Experiment gives Bi2O3 (α, monoclinic, P21/c) a band gap of 2.8 eV. Within DFT-HSE06, HP-bismuth oxide is found to have a calculated widest gap near the Fermi level of 2.731 eV and a calculated gap between filled and empty levels of 2.731 eV.

Experiment gives GeO2 (amorphous) an optical gap of 5.63 eV. orthorhombic germanium dioxide (GeO2) (Ama2) was studied in DFT-r2SCAN, where its calculated widest gap near the Fermi level equals 4.479 eV and its calculated gap between filled and empty levels equals 4.479 eV.

Within DFT-HSE06, orthorhombic yttrium orthoaluminate (YAlO3) (Pnma) is found to have a calculated widest gap near the Fermi level of 7.436 eV and a calculated gap between filled and empty levels of 7.436 eV.

rhombohedral Ga3Al5P2As6 (R3m) was studied in HISS, where its calculated widest gap near the Fermi level equals 2.042 eV and its calculated gap between filled and empty levels equals 2.042 eV.

In experiments on NiCO3 (R-3c), the ordered moment is 1.9 μB (for Ni, at 4.5 K, by neutron diffraction, on a powder). rhombohedral nickel carbonate (NiCO3) (R-3c) was studied in DFT-HSE06 (remark: not the ground state), where its calculated widest gap near the Fermi level equals 4.790 eV, its calculated gap between filled and empty levels equals 4.790 eV and its largest spin moment on one atom equals 1.752 μB.

Te substituting for Cl (site 2 of 2) in Cs2ZrI3Cl3 (Fmm2) (16.7% Te) was studied in DFT-HSE06, where its calculated widest gap near the Fermi level equals 1.219 eV, its calculated gap between filled and empty levels equals 1.219 eV, its net spin moment of the cell equals 1 μB and its largest spin moment on one atom equals 0.561 μB.

Within DFT-HSE06, Cl incorporated on the O sublattice (ClO) in monoclinic K2RuO2F4 (C2/m) (1 out of 8) is found to have a calculated widest gap near the Fermi level of 2.891 eV, a calculated gap between filled and empty levels of 2.891 eV and a net spin moment of the cell of 3 μB.

orthorhombic Ga5Al2As3Sb4 (Imm2) was studied in PBEsol0, where its calculated widest gap near the Fermi level equals 1.400 eV and its calculated gap between filled and empty levels equals 1.400 eV.